- Rb2Mo3Tc3Sb3Se3 in P-6: HSE06 theoretical smallest valence-to-conduction band separation at the same k-point 0.73 eV
- GdSc14TiO24 in P1: HSE06 theoretical smallest valence-to-conduction band separation at the same k-point 2.56 eV
- Ir4Si3As2Te3 in P1: r2SCAN+rVV10 theoretical smallest valence-to-conduction band separation at the same k-point 0.96 eV
- cubic strontium manganite: HSE06 theoretical smallest valence-to-conduction band separation at the same k-point 1.94 eV; vs measured: SrMnO3 (4H hexagonal perovskite, P63/mmc): band gap = 2.5 eV (film, UV-Vis transmission)
- lithium scandium ruthenium iodide LiSc6RuI12 in R-3: HSE06 theoretical smallest valence-to-conduction band separation at the same k-point 1.16 eV
- gold scandium sulfide AuScS2 in R-3m: HSE06 theoretical smallest valence-to-conduction band separation at the same k-point 3.12 eV, mass density 5.53 g/cm3, E_hull (compound itself excluded from the hull) 15 meV per atom
- Ga2Ge2O7 in C2/c: HSE06 theoretical smallest valence-to-conduction band separation at the same k-point 4.79 eV, theoretical E_g (with SOC) 4.79 eV
- ordered K0.5Na0.5S2 in I-42d: HSE06 theoretical smallest valence-to-conduction band separation at the same k-point 3.18 eV
- aluminum chromium oxide Al2Cr4O9 in P-3c1: HSE06 theoretical smallest valence-to-conduction band separation at the same k-point 4.90 eV, E_hull (compound itself excluded from the hull) 10 meV per atom
- rubidium zirconium iodide Rb3Zr2I7 in C2/c: HSE06 theoretical smallest valence-to-conduction band separation at the same k-point 1.03 eV
- magnesium scandium indium selenide MgScInSe4 in Imma: HSE06 theoretical smallest valence-to-conduction band separation at the same k-point 1.65 eV
- Ba3Nb6Si4O26 in P-62m: HSE06 theoretical smallest valence-to-conduction band separation at the same k-point 3.87 eV, theoretical E_g (with SOC) 3.87 eV
- copper aluminate in Imma: r2SCAN+U theoretical smallest valence-to-conduction band separation at the same k-point 2.10 eV
- tin tantalum oxide Sn2Ta2O7 in P1: HSE06 theoretical smallest valence-to-conduction band separation at the same k-point 1.84 eV
- ordered MgTe0.5Se0.5 in P-6m2: HSE06 theoretical smallest valence-to-conduction band separation at the same k-point 2.20 eV, theoretical E_g (with SOC) 1.58 eV
- lithium neodymium sulfide LiNdS2 in R-3m: r2SCAN+rVV10 (remark: 4f levels left out) theoretical smallest valence-to-conduction band separation at the same k-point 2.87 eV
- vanadium pentoxide in C2/m: HSE06 theoretical smallest valence-to-conduction band separation at the same k-point 3.31 eV; vs measured: V2O5 (Pmmn): smallest direct gap = 2.3 eV (powder, diffuse reflectance)
- Hf2(O2)(PO4)2 in Cmce: HSE06 theoretical smallest valence-to-conduction band separation at the same k-point 6.00 eV, theoretical E_g (with SOC) 5.91 eV
- Bi2OF4 in Cmcm: HSE06 theoretical smallest valence-to-conduction band separation at the same k-point 4.45 eV, theoretical E_g (with SOC) 3.49 eV
- cesium cadmium oxide Cs2Cd2O3 in P2_1/c: HSE06 theoretical smallest valence-to-conduction band separation at the same k-point 2.12 eV
- RbLa4Sb2AsTe2 in R3m: HSE06 theoretical smallest valence-to-conduction band separation at the same k-point 0.99 eV, theoretical E_g (with SOC) 0.15 eV
- In8W7Se15S7 in P-3: HSE06 theoretical smallest valence-to-conduction band separation at the same k-point 0.73 eV
- actinium aluminum telluride Ac3AlTe6 in Cmc2_1: HSE06 theoretical smallest valence-to-conduction band separation at the same k-point 2.11 eV, theoretical E_g (with SOC) 1.97 eV
- Ag14Co16Mn4TeO42 in P3: r2SCAN+U+rVV10 theoretical smallest valence-to-conduction band separation at the same k-point 0.34 eV